Calculated properties

Ti₆ZnSi (P-6m2); HSE06 hybrid DFT; volume: 15.7 Å³/atom
NaBaBO3 (C2/m); r2SCAN meta-GGA; volume: 13.5 Å³/atom [experiment: volume = 13.51 Å³/atom (diffraction)]
LaCuAl2Ga (I4mm); r²SCAN+SOC; volume: 19.3 Å³/atom
CuZrP₂ (P4/nmm); r2SCAN meta-GGA; volume: 15.1 Å³/atom